Pd8Au3 intermetallic (C2/m), silver substitutional on gold (next to 12 Pd), substitution level 1/9 by GAM (remark: doubtful: it includes the strain energy of another functional's geometry) => energy of substitution 0.09 eV
ramsdellite titanium dioxide, germanium substitutional on titanium, substitution level 1/8 by r2SCAN+rVV10 => calculated widest band gap in the vicinity of the Fermi level 3.015 eV, calculated highest occupied to lowest unoccupied eigenvalue gap 3.015 eV [measured: undoped TiO2 (anatase, I41/amd): band gap = 3.2 eV]